According to r2SCAN, CsRbRhCl4Br2 [I-4m2] (remark: without LO-TO splitting) has a highest optical phonon frequency at Γ of 312 cm⁻¹.
At the HSE06 level, Zr2OsSi2 [C2/m] shows a mean atomic volume of 16.9 Å3/atom.
According to PBEsol, alpha-MnSO4 (biaxially strained by -3.6% in the (001) plane, cell otherwise fixed) has a calculated band gap of 1.14 eV.
At the rVV10 level, C4Br4S3 [P-1] (remark: doubtful) shows an electron effective mass m* of 1.43 m0.
At the SCAN level, PbF4 [I-43m] shows a calculated smallest direct gap of 1.200 eV.
At the MACE-MPA-0 (machine-learned potential) level, BaIr2Tl5 [Immm] (remark: without LO-TO splitting) shows a highest optical phonon frequency at Γ of 179 cm⁻¹.
At the MACE-MPA-0 (machine-learned potential) level, tetragonal perovskite SrHfO3 (at a pressure of 3 GPa) shows a mean atomic volume of 13.7 Å3/atom.
At the r2SCAN level, Hf3Pt [Pm-3n] shows a density of 15.68 g/cm³, a mean nearest-neighbor separation of 2.764 Å, a unit cell dimension a of 5.369 Å and a mean bond length between the Pt site and its 12 nearest neighbours of 3.001 Å.
At the r2SCAN level, HfNbCGe [P-3m1] (-2.4% biaxial strain in the (11-20) plane) shows a near-Fermi-level density of states (DOS, window half-width ≈ 0.2 eV) of 0.369 states/eV per atom, a strain energy per atom of 18.27 meV/atom and an average in-plane stress (σxx + σyy)/2 (tensile > 0) of -8.202 GPa.
According to PBEsol, Ga5P2AsSb2 [I-4m2] (remark: doubtful: the gap is so narrow that the bands may be inverted) has a harmonic mean of the directional hole effective masses of 0.071 m0.
At the HSE06 level, NiSe5SF2 [P1] shows a calculated band gap of 1.99 eV.
According to PBEsol+DMFT, tetragonal TiIr (uniaxial strain ε = -2.4% along [001]) has a calculated band gap of 0.00 eV. Experiment gives unstrained TiIr (phase not stated) a band gap of 0 eV (a metal, no gap).
At the HSE06 level, C3H6CrN2O6 [P21/m] (remark: doubtful: it includes the strain energy of another functional's geometry) shows a ΔEf of -0.38 eV per atom.
According to PET-OMAD-S (machine-learned potential), Sn3Ge3SeS3Te2 [P1] (P1 ordered phase, 38% dissimilar pairs) (remark: doubtful: the cells may differ in a second way, such as a distortion that only some of them made, so their differences needn't come from the stated change) has an energy difference ΔE with respect to the Cm ordered configuration of 2.038 meV/atom.
At the r2SCAN level, Ba2CoCuN2 [Pmmm] (in the Ca2CoCuN2 lattice) shows a near-Fermi-level density of states (DOS, window half-width ≈ 0.4 eV) of 0.426 states/eV per atom.
According to SCAN, TaCr2Ga [P4/mmm] has a mean atomic volume of 14.1 Å3/atom.
According to HLE16, NiAs-type BeSe has a harmonic mean of the directional hole effective masses of 0.418 m0.
At the PBEsol+D3(BJ) level, MgLi2SnS4 [I-42m] shows a mean atomic volume of 21.2 Å3/atom.
According to PBEsol, Cs2HfBr5I [I4mm] (+2% (110) biaxial strain) has a calculated band gap of 2.61 eV.
At the PBEsol level, Mn2Cu3Al [P4mm] shows a mean atomic volume of 12.3 Å3/atom.
According to PBEsol, Cu5NiSn2 [R3m] has a ΔEf of -0.01 eV per atom.
According to PET-OMat-S (machine-learned potential), Sc6Ru3Pt2 [Immm] has a Voigt–Reuss–Hill shear modulus of 44.53 GPa, a polycrystalline Young's modulus (Hill) of 118.4 GPa, a νH of 0.329, a longitudinal wave speed cL in a polycrystal of 4.689 km s⁻¹, a polycrystalline shear wave velocity of 2.366 km s⁻¹ and a θD^el of 299.8 K.
At the PET-MAD-S 1.6 (machine-learned potential) level, MgCd4S4Se [Imm2] shows a Voigt–Reuss–Hill shear modulus of 16.33 GPa, a polycrystalline Young's modulus (Hill) of 44.77 GPa, a νH of 0.370, a longitudinal wave speed cL in a polycrystal of 4.224 km s⁻¹, a polycrystalline shear wave velocity of 1.917 km s⁻¹ and a θD^el of 218.8 K.
According to MACE-MPA-0+D3(BJ) (machine-learned potential), C4H10NO5Re [Pca21] (at 1 GPa) has a mean atomic volume of 9.4 Å3/atom. In the lab, C4H10NO5Re (Pca21) at ambient pressure shows a volume of 9.40 Å³/atom (100 K, diffraction).
At the r2SCAN level, NbPt7 [Fm-3m] shows a near-Fermi-level density of states (DOS, window half-width ≈ 0.2 eV) of 0.947 states/eV per atom.
According to rev-vdW-DF2, CrAs2Se6 [R3] (+2.4% biaxial strain in the (0001) plane, other dimensions held) has a near-Fermi-level density of states (DOS, window half-width ≈ 0.2 eV) of 0.454 states/eV per atom, a spin polarization near the Fermi level of 89.47 %, a maximum site-projected spin moment of 2.392 μ_B, a strain energy per atom of 4.393 meV/atom and an average in-plane stress (σxx + σyy)/2 (tensile > 0) of 1.184 GPa.
According to GW (G0W0 from PBEsol), TiSi2O6 [C2] has a calculated band gap of 7.34 eV.
At the AM05 level, Ru2CuAl6 [C2/m] (uniaxial strain ε = +2.4% along [100]) shows a calculated band gap of 0.00 eV.
According to r2SCAN, IrMoO5 [Amm2] (at a pressure of 2 GPa) has a mean atomic volume of 12.9 Å3/atom.
According to r2SCAN, RhCu2Al4 [Cmmm] (+2% (001) biaxial strain) (remark: doubtful) has a strain energy per atom of 9.522 meV/atom.
At the PBEsol+SOC level, PuRu2Si2 [Fmmm] (+3.6% (001) biaxial strain) (remark: not the ground state) shows a near-Fermi-level density of states (DOS, window half-width ≈ 0.4 eV) of 1.463 states/eV per atom, a maximum site-projected spin moment of 4.435 μ_B and a magnitude of the largest atomic orbital magnetic moment of 2.815 μ_B.
At the SG4 level, Al3Se2S [P3m1] shows a harmonic mean of the directional hole effective masses of 0.523 m0.